DFT results

With HSE06+D3(BJ), we obtain for InGaAlN₃ (indium gallium aluminum nitride) (space group P3m1, trigonal) a calculated widest gap near the Fermi level of 1.900 eV and a calculated gap between filled and empty levels of 1.900 eV.

With r2SCAN+rVV10, we obtain for a neutral Cr vacancy in rhombohedral CrCl3 (space group R-3) (32-atom cell) a calculated widest gap near the Fermi level of 1.924 eV and a calculated gap between filled and empty levels of 0.055 eV. As measured, undoped CrCl3 (R-3) has an optical gap of 1.76 eV (single crystal, low-temperature absorbance).

Calculations on Ge₃Si (space group R3m, rhombohedral) with LDA yield a calculated widest gap near the Fermi level of 0.428 eV and a calculated gap between filled and empty levels of 0.428 eV.

Calculations on chlorine at the oxygen position in Ba₂OI₂ (space group Ibam, orthorhombic) (1 in every 10 substituted) with r2SCAN+rVV10 yield a calculated widest gap near the Fermi level of 3.294 eV and a calculated gap between filled and empty levels of 0.000 eV.

Calculations on cubic SrTiO₃ with RPBE yield a calculated widest gap near the Fermi level of 1.888 eV and a calculated gap between filled and empty levels of 1.888 eV. When it is measured, the band gap is 3.2 eV (cubic perovskite).

With HSEsol, we obtain for Tl₃Al₃P₃SbAs₂ (space group P31m, trigonal) a calculated widest gap near the Fermi level of 0.696 eV and a calculated gap between filled and empty levels of 0.696 eV.

Calculations on ZrGeSi4N8 (space group C2/m) with GGA-PBEsol yield a calculated widest gap near the Fermi level of 1.333 eV and a calculated gap between filled and empty levels of 1.333 eV.

Calculations on zinc at the aluminum position in In₃AlP₄ (indium aluminum phosphide) (space group P-42m, tetragonal) ((001)-oriented, in-plane biaxial strain of -2.4%, 1 of 4 sites doped) with r2SCAN+rVV10 yield a calculated widest gap near the Fermi level of 1.670 eV and a calculated gap between filled and empty levels of 0.000 eV. As measured, In3AlP4 (alloy, P63mc) has a band gap of 2.05 eV (nanostructure, 300 K, cathodoluminescence).

Calculations on a neutral silicon vacancy defect in low quartz (SiO₂) (periodic cell with 27 atoms) with HSE06@PBE yield a calculated widest gap near the Fermi level of 3.722 eV, a calculated gap between filled and empty levels of 0.840 eV, a net spin moment of the cell of 4 μB and a largest spin moment on one atom of 0.609 μB. Experimentally, undoped SiO2 (α-quartz, P3121) has a band gap of 8.9 eV.

With PBE0@PBE, we obtain for GaAl₅N₆ (gallium aluminum nitride) (space group Cm, monoclinic) a calculated widest gap near the Fermi level of 5.558 eV and a calculated gap between filled and empty levels of 5.558 eV.

Calculations on a neutral oxygen vacancy defect (next to 1 Ge) in Hf₂GeSiO₈ (space group I-4, tetragonal) (periodic cell with 24 atoms) with HSE06@PBE yield a calculated widest gap near the Fermi level of 4.466 eV and a calculated gap between filled and empty levels of 4.466 eV.

With rev-vdW-DF2, we obtain for antimony at the arsenic position in omeiite (OsAs₂) (space group Pnnm, orthorhombic) (1 in every 16 substituted) a calculated widest gap near the Fermi level of 0.535 eV and a calculated gap between filled and empty levels of 0.535 eV. Experiment gives undoped OsAs2 (Pnnm) an optical gap of 0.9 eV (298 K, approximate, diffuse reflectance).

With r²SCAN, we obtain for a neutral oxygen vacancy defect (site 3 of 3) in SnGe₂O₆ (space group C2, monoclinic) (periodic cell with 36 atoms) a calculated widest gap near the Fermi level of 3.098 eV and a calculated gap between filled and empty levels of 3.098 eV.

Calculations on neutral potassium on the indium site in KInTe₂ (potassium indium telluride) (space group I4/mcm, tetragonal) (periodic cell with 32 atoms) with GGA-PBEsol yield a calculated widest gap near the Fermi level of 1.106 eV and a calculated gap between filled and empty levels of 0.000 eV.

With GGA-PBE, we obtain for Te substituting for As (next to 4 Al) in GaAl2PAs2 (space group P3m1) (1 in 8) a calculated widest gap near the Fermi level of 1.036 eV and a calculated gap between filled and empty levels of 0.000 eV.

With HSE03, we obtain for tellurium at the iodine position in AuI (gold iodide) (space group P4₂/ncm, tetragonal) (+3% equibiaxial strain parallel to (001), Te doping level 12.5%) a calculated widest gap near the Fermi level of 1.480 eV, a calculated gap between filled and empty levels of 0.000 eV, a net spin moment of the cell of 1 μB and a largest spin moment on one atom of 0.366 μB.

With rSCAN, we obtain for nitrogen at the carbon position (site 2 of 3) in 6H-SiC (space group P6₃mc, hexagonal) (with 16.7% nitrogen) (remark: doubtful) a calculated widest gap near the Fermi level of 1.206 eV. When undoped SiC (6H, P63mc) is measured, the band gap is 2.9 eV (298 K).

Calculations on a neutral P interstitial in GaPO4 (space group I-4) (30-atom cell) with HSE06@PBE (remark: doubtful) yield a calculated widest gap near the Fermi level of 2.204 eV. Experimentally, undoped GaPO4 (P3121) has a band gap of 7.1 eV.

With HSE, we obtain for neutral antimony on the cadmium site in a sheet of Cd₂SbPS₆ (periodic cell with 30 atoms) a calculated widest gap near the Fermi level of 1.508 eV, a calculated gap between filled and empty levels of 0.000 eV and a largest spin moment on one atom of 0.055 μB.

Calculations on neutral gallium on the arsenic site in cubic GaAs (periodic cell with 32 atoms) with TASK (remark: doubtful: the moment doesn't fit the electron count, so bands are partly filled on this k-mesh) yield a calculated widest gap near the Fermi level of 1.061 eV and a calculated gap between filled and empty levels of 0.000 eV. In experiments on undoped GaAs (F-43m), the band gap is 1.42 eV (300 K).

Calculations on tin at the bismuth position in a sheet of LaBiO₂I₂ (1 in every 4 substituted) with GGA-PBE yield a calculated widest gap near the Fermi level of 1.382 eV and a calculated gap between filled and empty levels of 0.000 eV.

Calculations on Sn2SiGeC4 (space group P-4m2) with GGA-PBEsol yield a calculated widest gap near the Fermi level of 1.145 eV and a calculated gap between filled and empty levels of 1.145 eV.

With PBE0@PBE, we obtain for Ga₃PAs₂ (space group Imm2, orthorhombic) a calculated widest gap near the Fermi level of 2.358 eV and a calculated gap between filled and empty levels of 2.358 eV.

With GFN1-xTB (tight binding), we obtain for B₂NAs (space group P-4m2, tetragonal) a calculated widest gap near the Fermi level of 2.054 eV and a calculated gap between filled and empty levels of 2.054 eV.